DFT results

IrP2 (iridium diphosphide) (P21/c) | r²SCAN | directional harmonic mean hole mass ⟨1/mh*⟩⁻¹ 0.432 m_0
GeBi4Te7 (P-3m1) | PBE0 | calculated energy band gap 1.29 eV [lab value: band gap 0.21 eV (powder, temperature dependence of resistivity in the intrinsic region)]
Sn2NaAs2 (R-3m), +0.75% biaxial strain in the (0001) plane | PET-OMAD-S (machine-learned potential) | elastic strain energy 0.905 meV/atom | mean in-plane stress (negative in compression) 0.733 GPa
FePd3 (C2/m) | GGA-PBEsol | density of states within about 0.2 eV of the Fermi energy 0.952 states/eV per atom | mean magnitude of the group velocity on the Fermi surface 3.250 10⁵ m/s | spin polarization near EF -60.38 % | maximum local spin moment 3.131 μB [lab value: FePd3 (Cu3Au type, Pm-3m): ordered moment 2.7 μB (for Fe)]
Co3NiV8 (Pm-3m) | PET-OMat-S (machine-learned potential) | average volume per atom 14.3 Å3/atom
WTi (Cmmm), +1.2% shear strain between [010] and [100] | PET-MAD-S 1.6 (machine-learned potential) | elastic strain energy 0.554 meV/atom | shear stress component 0.948 GPa
TiTaO4 (I-4m2) | SevenNet-0 (machine-learned potential) (remark: without LO-TO splitting) | highest-frequency Γ mode without LO–TO splitting 508 cm⁻¹
Ir2NiGe2Si (P3m1) | MACE-MPA-0 (machine-learned potential) | wavenumber of the lowest-lying optical phonon at the Brillouin zone centre (negative if imaginary) 41.95 cm⁻¹
Hf3Ti5Si8 (Pm) | PET-MAD-S 1.6 (machine-learned potential) | bulk modulus K 140 GPa
Ca3Mn2O7 (Cmc21) | PET-OMat-S (machine-learned potential) | average volume per atom 11.6 Å3/atom [lab value: volume 11.10 Å³/atom (298 K, diffraction)]
MgPbSSe (Amm2) | rev-vdW-DF2 | average volume per atom 24.8 Å3/atom
Ni3La2Gd2O10 (I4/mmm) | PBE+U | a-axis length 3.834 Å | lattice parameter c 27.72 Å
ordered Ta1.5Nb1.5Ga2 (Amm2) | r²SCAN | E_form -0.39 eV/atom
PbCdS2 (R3m) | GGA-PBE | average volume per atom 30.6 Å3/atom
V5HfN6 (P-6m2), on the lattice of HfNb5N6 | r²SCAN | density of states within about 0.4 eV of the Fermi energy 0.505 states/eV per atom
HfZr2GeO8 (Cm) | r²SCAN | avg. NN distance at the Hf site (6 neighbors) 2.080 Å
rock-salt tin monophosphide (Fm-3m), +4.5% uniaxial strain along [001] | SCAN | density of states within about 0.2 eV of the Fermi energy 0.331 states/eV per atom | mean magnitude of the group velocity on the Fermi surface 13.07 10⁵ m/s | elastic strain energy 19.09 meV/atom | uniaxial stress σ (positive in tension) 5.837 GPa
kyanite (Al2SiO5) (P-1) | rigid-ion Morse (force field) | isotropic shear modulus μ (Hill approximation) 114.3 GPa | VRH Young's modulus 289.4 GPa [lab value: shear modulus 96.6 GPa (kyanite, 298 K); Al2SiO5 (sillimanite, Pnma): Young's modulus 236 GPa (single crystal, isotropic average)]
RbO (Immm) | r²SCAN | electron band mass 0.68 m_0
ordered W0.75Mo0.25O3 (I4mm), +2% uniaxial strain along [110] | LDA | calculated energy band gap 0.29 eV
BN (F-43m) | LDA | mass density 3.579 g/cm3 | mean NN distance 1.552 Å | a-axis length 3.585 Å | avg. NN distance at the N site (4 neighbors) 1.552 Å [lab value: density 3.487 g/cm³ (c-BN, 298 K), a = 3.617 Å (X-ray diffraction)]
CSi2 (Imma), at 3 GPa | GFN1-xTB (tight binding) | average volume per atom 13.2 Å3/atom
TaHfCN (P3m1) | GGA-PBEsol | mass density 14.31 g/cm3 | mean NN distance 2.217 Å | a-axis length 3.096 Å | lattice parameter c 5.388 Å | avg. NN distance at the Ta site (6 neighbors) 2.215 Å
AlCd (Pm-3m) | LDA | average volume per atom 19.4 Å3/atom